Task: estimate the DFT-LDA result for tetragonal Rh4Zn3Al (I4/mmm, #139).
Answer: heat of formation -0.59 eV/atom

Q: What does mBJ give for CdInPSe (R3m)?
A: The effective mass of electrons is 0.13 m_e.

Q: What does SCAN give for AlPS2Se2 (C2) (remark: doubtful: it includes the strain energy of another functional's geometry)?
A: The heat of formation is -0.59 eV/atom.

Task: estimate the WC result for tetragonal Cd2OSe (I-42d, #122).
Answer: heat of formation -0.79 eV/atom

Task: estimate the HLE16 result for rhombohedral Ba2SeTe (R-3m, #166) (on the lattice of Pb2SeTe).
Answer: calculated Eg 2.37 eV

Task: estimate the MACE-MPA-0 (machine-learned potential) result for cubic BaSi2 (+2% biaxial strain in the (111) plane).
Answer: V/N 26.0 Å³ per atom
In the lab, unstrained BaSi2 (P-3m1) shows a volume of 25.20 Å³/atom (diffraction).

Q: What does DFT (PBEsol) give for tetragonal Au2CuSi (P4/mmm, #123)?
A: The heat of formation is 0.03 eV/atom.

Q: What does evGW0@r2SCAN give for SnHg2ZnTe4 (P3m1) (remark: doubtful)?
A: The calculated min. direct gap is 0.572 eV.

Q: What does r2SCAN meta-GGA give for α-TiPt (+1.5% uniaxial strain along [001])?
A: The V/N is 15.5 Å³ per atom.
Experimentally, unstrained TiPt (Pm-3m) has a volume of 16.26 Å³/atom (diffraction).

Task: estimate the r2SCAN+rVV10 result for rhombohedral HgCd3STe3 (R3m, #160).
Answer: V/N 32.1 Å³ per atom

Task: estimate the r2SCAN meta-GGA result for LuCu4In (F-43m) (remark: without LO-TO splitting).
Answer: ω_max(Γ) 280 cm^-1

Q: What does HSE06 hybrid DFT give for Ba2Cu2STeSe (Cm) (-1% biaxial strain in the (001) plane)?
A: The longest center-to-vertex distance in the Ba coordination polyhedron is 3.048 Å and the ε⊥ (normal to the (001) plane) is 1.030 %.

Q: What does SCAN give for monoclinic Zr2NbTiSi4 (Pm, #6)?
A: The electronic DOS in a window of about ±0.2 eV centered on the Fermi energy is 0.414 states/eV per atom.

Task: estimate the DFT (PBEsol) result for TaNb2Rh3 (P4/mmm).
Answer: resistivity ρ at 300 K 15.8 uOhm cm

Q: What does r2SCAN meta-GGA give for trigonal MgYIr2Ge2 (P-3m1, #164)?
A: The V/N is 17.5 Å³ per atom.

Q: What does LDA+SOC give for rhombohedral Ti3Mg2 (R-3m, #166)?
A: The electronic DOS in a window of about ±0.2 eV centered on the Fermi energy is 1.563 states/eV per atom, the maximum site-projected spin moment is 0.639 μB and the maximum absolute local orbital moment is 0.013 μB.

Q: What does rMS-RPBEl give for tetragonal Y4Ru3Pd (P4/mmm, #123)?
A: The electronic DOS in a window of about ±0.2 eV centered on the Fermi energy is 0.530 states/eV per atom.

Task: estimate the r2SCAN meta-GGA result for K2PdSe2 (Cmc21) (on the lattice of K2PdS2).
Answer: calculated min. direct gap 1.618 eV

Q: What does DFT-LDA give for rhombohedral MoS2 (R-3m, #166) (on the lattice of HfS2)?
A: The magnetic moment is 0.00 μ_B/atom.

Task: estimate the DFT (PBEsol) result for rhombohedral CdAlPS (R3m, #160).
Answer: frequency of the lowest Γ-point optical mode (negative values denote imaginary frequencies) 67.97 cm^-1, ε∞ (isotropic average) 7.226 and direction-averaged n(0) 2.688

Task: estimate the r2SCAN meta-GGA result for alpha-Ge3N4 (-2.4% uniaxial strain along [11-20]).
Answer: uniaxial stress σ (positive in tension) -6.177 GPa

Q: What does optPBE-vdW give for monoclinic K2PbBr4 (C2/m, #12) (remark: doubtful: it relaxed to a cell whose proportions differ from the given one's by over 8%)?
A: The V/N is 36.1 Å³ per atom.

Q: What does DFT (PBEsol) give for monoclinic La6As3PSe2 (C2, #5)?
A: The calculated Eg is 0.00 eV.

Task: estimate the r2SCAN+D3(BJ) result for tetragonal Y2ScInN4 (P4/mmm, #123) (-1.5% biaxial strain in the (001) plane).
Answer: energy difference ΔE with respect to the unstrained lattice 7.657 meV atom⁻¹ and average of the two in-plane principal stresses (tension taken as positive) -6.379 GPa

Task: estimate the HSEsol+SOC result for orthorhombic Sn2GeSi5 (Cmm2, #35).
Answer: V/N 23.2 Å³ per atom

Task: estimate the MACE-MPA-0 (machine-learned potential) result for tetragonal VCo3Ga4 (P4/mmm, #123).
Answer: heat of formation -0.25 eV/atom

Task: estimate the DFT (PBEsol) result for monoclinic BaSrMgB2S6 (Cm, #8) (-2% biaxial strain in the (100) plane).
Answer: energy difference ΔE with respect to the unstrained lattice 6.287 meV atom⁻¹ and average of the two in-plane principal stresses (tension taken as positive) -2.458 GPa

Task: estimate the DFT-LDA result for CsAlTe2 (C2/c).
Answer: harmonic average of the effective mass of holes over crystal directions 0.920 m_e

Q: What does r2SCAN meta-GGA give for monoclinic RbAuSeTe2 (C2/c, #15)?
A: The density ρ is 5.728 g/cm³, the average nearest-neighbor distance is 2.778 Å, the a is 6.917 Å, the lattice parameter b is 12.74 Å, the c lattice constant is 8.317 Å and the β angle of the conventional unit cell is 102.7 deg.

Q: What does BLYP give for face-centered tetragonal In (+2% uniaxial strain along [001]) (remark: doubtful)?
A: The energy difference ΔE with respect to the unstrained lattice is 0.465 meV atom⁻¹ and the uniaxial stress σ (positive in tension) is 0.103 GPa.

Q: What does HSE06 hybrid DFT give for orthorhombic ScCoIr2B2 (Cccm, #66)?
A: The V/N is 11.9 Å³ per atom.

Q: What does rigid-ion Morse (force field) give for tetragonal BaMgO2 (P4/mmm, #123) (remark: doubtful: the cell and its end members may not have kept one structure)?
A: The E_mix (ref. MgO and BaO, both Fm-3m) is 568.8 meV atom⁻¹.